Calculated properties

formula  symmetry  lab value  functional  average volume per atom [Å^3/atom]
potassium beryllium phosphate (KBePO4)  P31c  KBePO4 (Pna21): volume = 12.51 Å³/atom (diffraction)  DFT (r2SCAN)  12.3